Computed values

tetragonal Co8Sb3As (space group P4mm), in the ferromagnetic phase by DFT-PBEsol (remark: doubtful) → formation energy 0.1 eV per atom
RbNiBiF6 (space group Imma) by PBE+U → calculated gap between filled and empty bands at the mesh's k-points, which can be wider than the band gap (0 if under 0.1 eV) 4.03 eV
InAlBi2 (space group Amm2) by DFT-PBEsol → transverse speed of sound in a polycrystal 1.705 km/s, elastic Debye temperature 188.3 K
NbN (space group Fm-3m) by DFT-PBE → volume 11 Å³ per atom; vs experiment: volume 10.47 Å³/atom (diffraction)
monoclinic MgCdZn4O6 (space group Cm), -0.8% strain applied along the [010] axis by mBJ → electron effective mass 0.36 electron masses
monoclinic ZrTiO4 (space group C2/m), +1.5% equibiaxial strain in (010), other strain components zero by DFT-PBEsol → energy relative to the unstrained cell 7.386 meV/atom, mean in-plane stress, positive in tension 5.764 GPa
rhombohedral FePd (space group R-3m) by PET-OMat-S (machine-learned potential) → volume 14 Å³ per atom
Hf4SSe7, sheet by DFT-r2SCAN → ionization energy 5.9 eV